Crystal; Symmetry; Case; Method; Remark; ω_max(Γ) [cm^-1]; experimental value
NaGdSe2; No. 166; biaxial ε∥ = -0.8%, (0001) plane; PBEsol0; without LO-TO splitting; 194; -
Mg2PbGePAs3; No. 1; -; HISS; without LO-TO splitting; 373; -
Sc2PSe; No. 123; -; DFT (LDA); without LO-TO splitting; 321; -
Ba4PI4Br; No. 12; under biaxial strain of +1.6% in the (100) plane, other dimensions fixed; DFT (r2SCAN); without LO-TO splitting; 201; -
PbSn4O9; No. 5; -; DFT (r2SCAN); without LO-TO splitting; 823; -
ordered ZnS0.5Se0.25Te0.25; No. 6; ε_[100] = +1.6%, uniaxial; DFT (r2SCAN); without LO-TO splitting; 304; -
Ti3Ir2AgGaAl2; No. 38; -; SevenNet-l3i5 (machine-learned potential); without LO-TO splitting; 328; -
In4NPSbAs; I-4; -; PET-OMat-S (machine-learned potential); without LO-TO splitting; 448; -
TiCu2Sb; No. 123; -; HISS; without LO-TO splitting; 303; -
CaAl; No. 63; -; DFT-PBEsol; without LO-TO splitting; 308; -
Cs2MgH4; No. 139; ε_[100] = -1.6%, uniaxial; hybrid DFT (HSE06); without LO-TO splitting; 1032; -
Sc6Al2O; No. 225; -; hybrid DFT (HSE06); without LO-TO splitting; 426; -
wurtzite BP; -; ε_[11-20] = +1%, uniaxial; DFT (r2SCAN); without LO-TO splitting; 813; unstrained BP (zinc blende, F-43m): highest zone-centre phonon 794 cm⁻¹ (300 K, Raman scattering)
Cs2CoS2F; No. 164; ε_[0001] = +2.25%, uniaxial; DFT-PBEsol; without LO-TO splitting; 332; -
NaScO2; No. 166; P = 12 GPa; hybrid DFT (HSE06); without LO-TO splitting; 802; -
SrGaAlS4; P4/nbm; on the lattice of SrGaAlSe4; DFT (r2SCAN); without LO-TO splitting; 467; -
ordered W0.5Mo0.5Ru3; No. 187; -; PET-MAD-S 1.6 (machine-learned potential); without LO-TO splitting; 250; -
TiNi6In; No. 123; -; DFT-PBEsol; without LO-TO splitting; 285; -
InGa2B2As5; No. 160; -; DFT-PBEsol; without LO-TO splitting; 630; -
Mg2LaPt2; No. 139; -; DFT-PBEsol; without LO-TO splitting; 332; -
Sc3LaAl8; P3m1; -; MACE-MPA-0 (machine-learned potential); without LO-TO splitting; 400; -
Rh5Ru; No. 123; -; PET-OMAD-S (machine-learned potential); without LO-TO splitting; 242; -
Pb3Ge2Se2Te3; No. 44; -; DFT-PBEsol; without LO-TO splitting; 158; -
ZrCdGa2; No. 123; -; DFT (r2SCAN); without LO-TO splitting; 213; -
Sn6SiO8; No. 216; -; DFT (r2SCAN); without LO-TO splitting; 832; -
Ti4Ru3Cu; No. 47; -; DFT (r2SCAN); without LO-TO splitting; 301; -
Ru2PdAl3; No. 65; -; DFT-PBEsol; without LO-TO splitting; 356; -
KNaAsH; No. 156; -; MACE-MPA-0 (machine-learned potential); without LO-TO splitting; 1806; -
BeHgZnSe3; Imm2; -; DFT (r2SCAN); without LO-TO splitting; 487; -
MoRuIrO6; No. 156; biaxial ε∥ = +1%, (0001) plane; DFT-PBEsol; without LO-TO splitting; 599; -
Cd3HgZn2Te6; No. 156; -; hybrid DFT (HSE06); without LO-TO splitting; 188; -
Y2ZrN3; No. 139; -; PET-OMAD-S (machine-learned potential); without LO-TO splitting; 560; -